Calculations on a (110) film of MgTiZn2 (about 9 Å thick, with Al for the outermost Mg) with r2SCAN yield an electron work function of 4.56 eV.

Calculations on As_O (next to 2 Sc and 1 Ta) in wolframite-type ScTaO4 (1 in 16) with r²SCAN+D3(BJ) yield a computed gap between the highest occupied and lowest unoccupied levels of 1.094 eV.

Calculations on neutral V_H (14-fold site) in EuMg2H6 in P4/mmm, #123 (36-atom cell) with BEEF-vdW (remark: doubtful) yield a net spin magnetic moment per cell of 29 μB.

Calculations on the (10-10) facet of UPtAl in P-62m, #189 (11.9 Å film) with PBEsol yield a computed band gap of 0.00 eV. As measured, bulk UPtAl (P-62m) has a band gap of 0 eV (a metal, no gap).

Calculations on Sc3GaAl2P6 in C222, #21 with r2SCAN yield an average volume per atom of 20.5 A^3/atom.

Calculations on a sheet of LiSO3F in C2/m (2 layers) with r²SCAN+rVV10 yield an energy of cleavage of 0.26 J/m^2.

Calculations on La4PtAu2Pb in Cm, #8 with r²SCAN+rVV10+SOC yield a computed band gap of 0.00 eV.

With HSE06, we obtain for the (110) facet of YScRuAg in P4mm, #99 (11.7 Å film) a computed band gap of 0.00 eV.